First-principles data

La₅PSb₄ [I4/mmm, #139] by DFT-HSE06 → DOS near E_F (about ±0.2 eV) 0.058 states/eV per atom
Hg₃Cd₅Te₈ [P4̄, #81], In_Cd (site 2 of 4), 1 in 10 by DFT-HSE06 → calculated largest E_g near the Fermi energy 0.693 eV, calculated gap between the highest occupied and lowest unoccupied levels 0.000 eV
YbNi2P2 [Fmmm] by DFT-PBEsol (remark: doubtful: it relaxed to a cell whose proportions differ from the given one's by over 8%) → calculated band gap E_g 0.00 eV
Pt₄Rh₇Ru [P3̄m1, #164], Al_Pt (site 1 of 2), 25% Al by DFT-HSE06 → DOS near E_F (about ±0.4 eV) 0.831 states/eV per atom
tetragonal rutile SnO₂, (101) facet, 10.7 Å film by DFT-PBEsol → IP 7.32 eV; vs experiment: SnO2 (rutile, P42/mnm): ionisation energy = 8.5 eV
Mo₃TaSe₈ [Pmm2, #25] by r2SCAN+rVV10 (remark: doubtful: it includes the strain energy of another functional's geometry) → enthalpy of formation -0.79 eV atom⁻¹
LaRhNiSi2 [I-4m2], (100) surface, 4.1 Å film by DFT-r2SCAN → ⟨d_NN⟩ 2.397 angstrom, film thickness measured between the outermost atomic centers 2.739 angstrom, shortest interatomic contact 2.277 angstrom
CuZnAs [F-43m], (110) surface, 6.1 Å film by PET-OMAD-S (machine-learned potential) → surface formation energy 0.90 J/m²